v2-sregTM predicts that LaNi2P2 (space group I4/mmm, No. 139) (-1% equibiaxial strain in (001)) has a near-Fermi-level density of states (DOS, window half-width ≈ 0.2 eV) of 0.587 states/eV per atom.
In the lab, FePt (P4/mmm) shows an ordered moment of 2.8 μB (for Fe, by neutron diffraction, on a bulk sample). r2SCAN meta-GGA gives L10 FePt (external pressure of 3 GPa) a near-Fermi-level density of states (DOS, window half-width ≈ 0.2 eV) of 0.601 states/eV per atom, a Fermi-surface average of vF of 5.497 10⁵ m/s, a spin polarization around the Fermi energy of -55.33 % and a largest local magnetic moment (spin contribution) of 3.279 μB.